Compound	Symmetry	System	Theory	Result	observed
IrMn	Pmma	-	PET-OMat-S (machine-learned potential)	volume 12.7 Å³/atom	IrMn (P4/mmm): volume 13.53 Å³/atom (diffraction)
GaBNP	P3m1	-	BLYP	electron effective mass 0.21 m_e	-
AlYO3	R3c	constrained to the BiAlO3 lattice	HSE06 hybrid DFT	calculated smallest direct gap 6.870 eV	-
HRhS2	Pmn21	+1% biaxial strain in the (010) plane	r²SCAN+D3(BJ)	volume 15.8 Å³/atom	-